DFT results

At the rev-vdW-DF2 level, CuSnO₂ (P4mm, #99) (-3.6% biaxial strain in the (001) plane) shows a volume of 15.7 Å³ per atom.

At the MACE-MPA-0 (machine-learned potential) level, ordered CoSi₀.₂₅Ge₀.₇₅ (R3, #146) (+2% biaxial strain in the (0001) plane, other dimensions held) shows an energy relative to the unstrained cell of 11.60 meV/atom and a mean in-plane stress, positive in tension of 7.248 GPa.

At the HSE06 level, LiCa₃MgB₃N₆ (R-3m, #166) (+2.4% biaxial strain in the (0001) plane) shows a computed band gap of 3.11 eV.

According to PET-OMAD-S (machine-learned potential), ordered Mg₀.₂₅Cd₀.₅Zn₀.₂₅O (Cm, #8) (at 5 GPa) has a volume of 13.3 Å³ per atom.

At the PBE level, NaLaBiI (P4/mmm) shows a density of 5.702 g/cm³, a mean distance to the nearest neighbour of 3.291 Å, a lattice constant a of 4.654 Å, a lattice constant c of 6.692 Å and a mean distance from the Bi site to its 6 nearest neighbours of 3.309 Å.

At the PBEsol level, BaLaCuBO₅ (P4bm, #100) shows a volume of 12.7 Å³ per atom. In the lab, it shows a volume of 12.96 Å³/atom (diffraction).

According to PET-OMAD-S (machine-learned potential), ordered Hf₀.₄Zr₀.₆C (R-3m, #166) (remark: without LO-TO splitting) has a highest zone-center phonon frequency of 663 cm⁻¹.

According to PBE+D3(BJ), HgPBr (Cm, #8) has a lattice constant a of 7.627 Å, a lattice constant b of 4.381 Å, a lattice constant c of 5.739 Å, a density of 6.040 g/cm³, a mean distance to the nearest neighbour of 2.387 Å and a β of the conventional cell of 116.7 °.

At the PBEsol level, Ba₂LaNa₃O₆ (P4/mmm, #123) shows a density of 4.495 g/cm³, a mean distance to the nearest neighbour of 2.302 Å, a lattice constant a of 4.030 Å, a lattice constant c of 13.16 Å and a mean distance from the Na site to its first shell of neighbours of 2.132 Å.

At the RPBE level, HfTiWN₃ (P3m1, #156) shows a density of states within about 0.2 eV of the Fermi level of 0.474 states/eV per atom.

At the PBE level, V₄ZnPbC₂ (P-6m2, #187) shows a volume of 13.3 Å³ per atom.

At the PBE+D3(BJ) level, TaW₂SnS₈ (Pmm2, #25) shows a volume of 19.1 Å³ per atom.

According to PBEsol, Ge3N4 (P31c) has a volume of 12.4 Å³ per atom.

According to PBE, cubic double perovskite Sr₂CrReO₆ (-1.2% biaxial strain in the (110) plane) (remark: doubtful) has a density of states within about 0.2 eV of the Fermi level of 0.521 states/eV per atom.

According to r2SCAN, Zr₂N₂O (I4/mmm, #139) (remark: doubtful) has a hole mass (harmonic mean over directions) of 0.670 m_e.

At the r2SCAN level, alpha-CsSnBr₃ shows a hole mass (harmonic mean over directions) of 0.058 m_e, a shear modulus (Hill average) of 10.13 GPa, a Young's modulus (Hill average) of 26.32 GPa, an elastic constant C11 of 50.31 GPa and an elastic constant C12 of 7.64 GPa.